ruthenium aluminum boride (Ru3Al2B2) (Cmmm, #65) / TM / V/N 11.1 Å³ per atom
PbGe2Si5 (Pmm2, #25) / GFN1-xTB (tight binding) / V/N 24.8 Å³ per atom
cobalt aluminum chloride (CoAlCl6) (C2/m, #12) / r2SCAN+rVV10 / V/N 20.9 Å³ per atom
TaPtSe3Te (Cm, #8), -1% isotropic strain within the (100) plane / rev-vdW-DF2 / V/N 23.3 Å³ per atom
Sn4SiCGe4 (P1, #1), +1% isotropic strain within the (001) plane / PET-OMAD-S (machine-learned potential) / V/N 24.0 Å³ per atom
ordered Ga0.625Al0.375Bi (R3m, #160) / GGA-PBEsol / V/N 31.8 Å³ per atom
BiSb3S2Se2Te2 (Pm, #6), -2.4% [100] uniaxial strain / PET-MAD-S 1.6+D3(BJ) (machine-learned potential) / V/N 28.8 Å³ per atom
ordered CdS0.8Se0.2 (I4/m, #87) / GGA-PBEsol / V/N 20.3 Å³ per atom
Hf2NbSnS8 (P2/m), -1% uniaxial strain along [001] / r2SCAN+D3(BJ) / V/N 21.7 Å³ per atom
TaAl5 (R32) / r²SCAN / V/N 15.9 Å³ per atom
BaLaCuS2Se (Cmcm, #63), -1.5% isotropic strain within the (100) plane / r²SCAN / V/N 26.1 Å³ per atom
Sr3WO6 (tristrontium tungstate) (Fm-3m, #225), pressurized to 3 GPa / r²SCAN / V/N 15.1 Å³ per atom
rhombohedral tungsten disulfide, +0.5% [1-100] uniaxial strain / rev-vdW-DF2 / V/N 18.0 Å³ per atom [expt.: unstrained WS2 (R3m): volume = 17.74 Å³/atom (diffraction)]
Pt-Ag compound PtAg (R-3m, #166), pressurized to 7.5 GPa / GGA-PBEsol / V/N 15.1 Å³ per atom
Zr-Zn-Bi compound Zr6ZnBi2 (P-62m, #189) / HSE / V/N 22.5 Å³ per atom
reidite (ZrSiO4) (I41/a), at 8 GPa / rigid-ion Morse (force field) / V/N 9.7 Å³ per atom [expt.: ZrSiO4 (I41/a) at ambient pressure: volume = 10.09 Å³/atom (diffraction)]
Cr-In compound CrIn (Fd-3m, #227) / HSE / V/N 19.9 Å³ per atom
In2B2Al3As7 (R3m, #160), -3% isotropic strain within the (0001) plane / LAK / V/N 21.6 Å³ per atom
yttrium germanide (YGe3) (Cmcm, #63) / GGA-PBEsol / V/N 20.0 Å³ per atom
SnC9Si2 (P-4m2, #115), +1.2% [110] uniaxial strain / GGA-PBEsol / V/N 8.6 Å³ per atom
tungsten molybdenum selenide (WMo2Se6) (P-6m2, #187), -3% isotropic strain within the (0001) plane / r2SCAN+D3(BJ) / V/N 20.1 Å³ per atom
Ru2NiPtSi2 (P4/mmm) / HSE / V/N 12.6 Å³ per atom
Pb3HgSTe3 (R3m) / LDA / V/N 29.0 Å³ per atom
alpha-WSnO4 / PET-OMAD-S+D3(BJ) (machine-learned potential) / V/N 13.2 Å³ per atom [expt.: volume = 13.65 Å³/atom (diffraction)]